Crystal, Space group, Functional, Remark, Result, expt.
tetragonal Sr2ScReO6, "I4/m, #87", HSE06 hybrid DFT, -, calculated smallest direct gap 0.80 eV, -
YPt2Si2, P4/nmm, r2SCAN meta-GGA, -, V/N 17.1 Å³/atom, -
trigonal Bi2S3, "P-3m1, #164", an optimally tuned hybrid (PBE-based), -, optimally tuned short-range exact-exchange fraction 18.4 %; Wannier spread Ω of the orbital used for tuning 3.63 Å², -
K3Bi2Br9, R32, r2SCAN+rVV10, -, V/N 40.0 Å³/atom, -
tetragonal RbAgC2, "P4_2/mmc, #131", r2SCAN meta-GGA, -, formation energy from the elements 0.34 eV atom⁻¹, -
monoclinic CrWF6, "C2/m, #12", r2SCAN+U, -, formation energy from the elements -2.76 eV atom⁻¹, -
tetragonal CaCrF4, "I4/mcm, #140", r2SCAN meta-GGA, the magnetic order is undecided, largest site-resolved magnetic moment 3.06 μB; μ_0M 0.60 T; energy of the lowest non-ferromagnetic order relative to the ferromagnetic state 0.0 meV per magnetic atom, -
cubic LuZr3C, "Pm-3m, #221", r2SCAN meta-GGA, -, total magnetic moment per atom 0.00 μB per atom, -
rhombohedral TlCdSbTe3, "R3m, #160", r2SCAN+rVV10, -, bulk modulus K 36 GPa, -
Pt6S5Br2, Amm2, HSE06+D3, -, formation energy from the elements -0.50 eV atom⁻¹, -
cubic RuPtBe2, "Fm-3m, #225", r2SCAN meta-GGA, -, D_calc 11.96 g/cm^3; energy of cohesion 5.42 eV atom⁻¹; DOS at E_F 0.65 per eV per atom, -
monoclinic AgHgMnI5, "P2_1, #4", r2SCAN+rVV10, -, V/N 35.5 Å³/atom, -
BiF5, P4bm, r2SCAN+D4, -, V/N 15.4 Å³/atom, BiF5 (I4/m): volume 15.26 Å³/atom (diffraction)
trigonal Gd2CI2, "P-3m1, #164", r2SCAN+rVV10, -, D_calc 6.96 g/cm^3; decomposition energy (negative if stable) 50 meV atom⁻¹; energy of cohesion 4.97 eV atom⁻¹, -
half-Heusler LuPdSb, -, r2SCAN meta-GGA, -, total magnetic moment per atom 0.00 μB per atom, -
RbNaSb2O6, C2/m, r2SCAN+rVV10, -, D_calc 4.40 g/cm^3; energy of cohesion 4.24 eV atom⁻¹, -
Ni3Fe3O8, Cm, r2SCAN+U, -, total magnetic moment per atom 1.43 μB per atom, -
SnBr2, Pnma, vdW-DF-cx, -, V/N 29.5 Å³/atom, -
monoclinic Fe4SiO5(PO4)F, "C2, #5", r2SCAN+U, -, formation energy from the elements -2.21 eV atom⁻¹, -
rhombohedral KMnWF6, "R3, #146", r2SCAN+U, -, D_calc 4.53 g/cm^3, -
orthorhombic CuFeS2, "Pna2_1, #33", r2SCAN meta-GGA, -, maximum altermagnetic splitting ΔE_max 0.08 eV; average AM spin splitting 0.011 eV; altermagnetic (AM) stabilisation energy ΔE = min(E_non-AM) − min(E_AM) 90.8 meV per magnetic atom, -
baddeleyite (ZrO2), -, GGA-PBEsol, -, total magnetic moment per atom 0.00 μB per atom, -
rhombohedral NiRuF6, "R-3, #148", r2SCAN+rVV10, -, largest site-resolved magnetic moment 1.68 μB; μ_0M 0.00 T, -
monoclinic ordered Ba2Mg0.5Hg0.5P2, "Cm, #8", r2SCAN+rVV10, -, V/N 30.2 Å³/atom, -